{"compound": "orthorhombic perovskite NaSbO3", "measured": "volume 11.21 Å³/atom (diffraction)", "method": "PBEsol", "volume [Å³ per atom]": 12}
{"compound": "tetragonal BiOBr", "system": "two-dimensional structure, 1-layer-thick film", "method": "MACE-MPA-0+D3(BJ) (machine-learned potential)", "formation energy [eV per atom]": -1.4}
{"compound": "trigonal SnSSe", "space_group": "P-3m1, trigonal", "system": "two-dimensional structure, layer count 2", "method": "HSE06@PBE", "calculated smallest direct gap [eV]": 1.873}
{"compound": "YSc2AlN4", "space_group": "Cm", "system": "(010) surface, 4.7 Å film", "method": "HSE06", "remark": "doubtful: the step to a band edge, which was taken from another method's bands, may not hold here", "electron affinity [eV]": 3.4}
{"compound": "monoclinic Ga8PAs7", "space_group": "Pm, monoclinic", "system": "Ge atom occupying a Ga lattice site (GeGa) (site 5 of 8), 12.5% Ge substitution", "method": "PBEsol", "lattice constant a [Å]": 6.885, "lattice constant b [Å]": 4.027, "lattice constant c [Å]": 13.05, "mean distance from the doped site to its 4 nearest neighbours [Å]": 2.488, "change in volume per atom [%]": 1.260}
{"compound": "D019 Fe3Ga", "method": "PW91", "net magnetic moment [μB per atom]": 1.6}
{"compound": "NaCl-type NaH", "method": "PBE0@PBE", "calculated band gap [eV]": 5.5}
{"compound": "(001) monoclinic HfTiO4 surface", "space_group": "P2/c, monoclinic", "system": "slab thickness = 10.2 Å", "method": "PBEsol0", "electron affinity [eV]": 3.1}
{"compound": "rhombohedral Y2ScAlO6", "space_group": "R3, rhombohedral", "system": "neutral Y monovacancy (VY) (site 2 of 2), calculated in a cell of 40 atoms", "method": "r²SCAN", "net spin moment of the cell [μB]": 3, "largest spin moment on one atom [μB]": 0.584}
{"compound": "tetragonal AlBP2", "space_group": "P-4m2, tetragonal", "method": "HSE06", "calculated band gap [eV]": 1.3}
{"compound": "(11-20) θ-TaN surface", "system": "slab thickness = 5.9 Å", "method": "PBE", "remark": "doubtful: it includes the strain energy of another functional's geometry", "surface energy [J/m²]": 3.1}
{"compound": "monoclinic VSnS4", "space_group": "P2/m, monoclinic", "method": "LDA", "remark": "doubtful: it includes the strain energy of another functional's geometry", "formation energy [eV per atom]": -0.7}